First-principles data

When tetragonal Fe2InSi (space group No. 123) is calculated with hybrid DFT (HSE06) (remark: doubtful: the cell isn't fully relaxed), the enthalpy of formation is 0.23 eV per atom.
When monoclinic Ta2Mo4C3 (space group No. 12) (C2/m chemical order, 39% hetero-pairs) is calculated with PET-OMat-S (machine-learned potential), the enthalpy of formation is -0.32 eV per atom.
When monoclinic In3S4 (space group No. 12) is calculated with r2SCAN+D4, the enthalpy of formation is -0.75 eV per atom.
When monoclinic Y5Te7 (space group No. 12) is calculated with GAM (remark: doubtful: it includes the strain energy of another functional's geometry), the enthalpy of formation is -0.88 eV per atom.
When monoclinic LaGdO3 (space group No. 13) is calculated with DFT (PBEsol), the enthalpy of formation is -3.49 eV per atom.
We ran rSCAN on InGa3PSb3 (space group Amm2) and found that its enthalpy of formation is -0.26 eV per atom.
We ran DFT (r2SCAN) on orthorhombic LiO2Cl (space group No. 63) and found that its enthalpy of formation is -0.79 eV per atom.
When trigonal ordered MgS0.25Te0.75 (space group No. 156) is calculated with vdW-DF-cx, the enthalpy of formation is -1.01 eV per atom.
When monoclinic Cd2Pb3O8 (space group No. 12) is calculated with hybrid DFT (HSE06) (remark: doubtful: it includes the strain energy of another functional's geometry), the enthalpy of formation is -0.88 eV per atom.
We ran MS-PBEl on trigonal ordered Hf0.75Ti0.25Pd3 (space group No. 164) (remark: doubtful: it includes the strain energy of another functional's geometry) and found that its enthalpy of formation is -0.88 eV per atom.
When Ni3Ag2Al (space group C2/m) is calculated with rSCAN (remark: doubtful: it includes the strain energy of another functional's geometry), the enthalpy of formation is -0.01 eV per atom.
We ran DFT (PBEsol) on hexagonal UCo4B (space group No. 191) (remark: doubtful) and found that its enthalpy of formation is -0.30 eV per atom.
When tetragonal TiV5W2 (space group No. 139) is calculated with RPA@r2SCAN, the enthalpy of formation is 0.02 eV per atom.
When monoclinic InGaAl4Sb4P2 (space group No. 8) is calculated with hybrid DFT (HSE06), the enthalpy of formation is -0.31 eV per atom.
When orthorhombic TiNbW2Al12 (space group No. 47) is calculated with TM (remark: doubtful: it includes the strain energy of another functional's geometry), the enthalpy of formation is -0.29 eV per atom.
When monoclinic TaW3C2N2 (space group No. 8) is calculated with DFT (r2SCAN), the enthalpy of formation is -0.55 eV per atom.
When orthorhombic KAlZr2O6 (space group No. 47) is calculated with vdW-DF-cx (remark: doubtful: it includes the strain energy of another functional's geometry), the enthalpy of formation is -3.00 eV per atom.
When BaRu3Ni2 (space group P6/mmm) is calculated with DFT (PBEsol), the enthalpy of formation is 0.40 eV per atom.
When In3Ga5Sb5As3 (space group Pmm2) is calculated with MACE-MPA-0 (machine-learned potential), the enthalpy of formation is -0.18 eV per atom.
We ran SCAN on tetragonal Nb5Ru (space group No. 123) (remark: doubtful: it includes the strain energy of another functional's geometry) and found that its enthalpy of formation is -0.15 eV per atom.
When trigonal V4S5Se2Te (space group No. 156) is calculated with DFT (LDA) (remark: doubtful: it includes the strain energy of another functional's geometry), the enthalpy of formation is -0.91 eV per atom.
When zircon-type USiO4 is calculated with SevenNet-l3i5 (machine-learned potential), the enthalpy of formation is -2.98 eV per atom. Measurements on it find a formation enthalpy of -1970 kJ/mol, or -3.403 eV/atom (powder, 298 K, oxide melt solution calorimetry).
We ran MS-B86bl on tetragonal Co2Cu2Al3 (space group No. 107) (remark: doubtful: it includes the strain energy of another functional's geometry) and found that its enthalpy of formation is -0.36 eV per atom.
We ran mBEEF on monoclinic Hf2S3 (space group No. 12) and found that its enthalpy of formation is -1.63 eV per atom.